Computed values

crystal	symmetry	case	measured	theory	remark	result
Sn4Se5	I4/m, no. 87	-	-	DFT-r2SCAN	-	elastic constant C33 87.86 GPa; elastic constant C44 13.60 GPa; Poisson's ratio (Hill average) 0.315; longitudinal speed of sound in a polycrystal 3.453 km/s; transverse speed of sound in a polycrystal 1.796 km/s; elastic Debye temperature 198.1 K
KSmSe2	R-3m, no. 166	-	-	DFT-r2SCAN	-	net magnetic moment 1.25 μB per atom
BaZnSi	P-6m2, no. 187	-	-	DFT-HSE06	-	elastic constant C13 18.37 GPa; elastic constant C33 83.84 GPa; elastic constant C44 28.27 GPa; Poisson's ratio (Hill average) 0.203; longitudinal speed of sound in a polycrystal 4.399 km/s; transverse speed of sound in a polycrystal 2.687 km/s
InAlPSb	Pmm2, no. 25	(001) plane strained biaxially by -2%	-	PBEsol+D3(BJ)	-	volume 25.7 Å³ per atom
HfNb2WN4	Pmm2, no. 25	-	-	DFT-PBEsol	-	formation energy -1.18 eV per atom
BaPd2	P6/mmm, no. 191	-	-	DFT-PBEsol	-	lowest optical phonon at the zone centre (negative if imaginary) 70.97 cm⁻¹
La3Y2Ta2O12	Cm, no. 8	-	-	DFT-r2SCAN	doubtful: a missing or small moment may come from starting with too little spin, or none	density of states within about 0.4 eV of the Fermi level 0.104 states/eV per atom
gallium arsenide	P4_2/mnm, no. 136	-	GaAs (F-43m): highest zone-centre phonon = 269 cm⁻¹ (far-infrared ellipsometry)	DFT-HSE06	without LO-TO splitting	highest zone-center phonon frequency 285 cm⁻¹
BaIrRhC2	I-4m2, no. 119	-	-	LAK	-	volume 16.7 Å³ per atom
Cu3Al3Se4S2	Cm	-	-	DFT (LDA)	-	formation energy -0.63 eV per atom
Ca2PdPtH8	C2/m	-	-	SCAN+rVV10	-	formation energy -0.53 eV per atom
cubic barium zirconate	-	-	band gap = 5.3 eV (cubic perovskite)	DFT (LDA)	-	theoretical band gap 3.10 eV